Computed values

DFT (r2SCAN) run on SrRu2Sn2 (I4/mmm) finished: V/N = 22.9 Å^3/atom
r²SCAN+rVV10 run on LiCa2Cl5 (P-1) finished: net magnetization = 0.00 μ_B/atom
DFT (r2SCAN) run on Cu2ReCl6 (P-3) finished: maximum atomic magnetic moment μ_max = 1.72 Bohr magnetons, μ_0M_s = 0.00 T, energetic preference for ferromagnetism over the lowest-lying alternative ordering = -24 meV per magnetic atom
DFT (r2SCAN) run on Ni4AlGeSi2 (P1) finished: calculated band gap = 0.00 eV
hybrid DFT (HSE06) run on CuAu-ordered CuAlS2 finished: calculated band gap = 2.80 eV; vs lab value: CuAlS2 (I-42d): band gap = 3.5 eV (optical absorption and thermoreflectance)
G0W0 from r²SCAN run on Ti3O3N2 (Cmcm) finished: smallest vertical gap minus band gap by single-shot GW including spin-orbit effects = 0.12 eV
PBE0 run on Sr6ZrO8 (Fm-3m) finished: calculated smallest valence-to-conduction band separation at the same k-point = 6.05 eV, ρ_calc = 4.76 g/cc, energy above the convex hull of competing phases = 8 meV/atom
DFT (PBEsol) run on TlCuIn2S4 (I-42m) finished: V/N = 25.1 Å^3/atom
r²SCAN+rVV10 run on Y3Ge4 (Cmcm) finished: enthalpy of formation = -0.90 eV per atom
r²SCAN+rVV10 run on AgPt2IrSe6 (P-31m), (0001) surface finished: ionization potential (IP) = 4.71 eV
r²SCAN+rVV10 run on AgNiVO4 (R-3) finished: bulk modulus B0 = 105 GPa
DFT (r2SCAN) run on Ti4Fe3Co (R-3m) finished: calculated band gap = 0.00 eV
DFT (r2SCAN) run on ScFeP (P-62m) finished: bulk modulus B0 = 128 GPa
r²SCAN+U run on CaMn(PO4)2 (C2/m) finished: bulk modulus B0 = 88 GPa
DFT (r2SCAN) run on Cd2Ta2O7 (Fd-3m), (211) surface finished: surface energy = 1.58 J/m²
DFT (r2SCAN) run on Re4OsC2 (P63/mmc), rich: C finished: surface energy of the most stable facet and termination in the C-rich limit = 3.19 J/m², work function of the most stable termination of the lowest-energy surface in the C-rich limit = 5.11 eV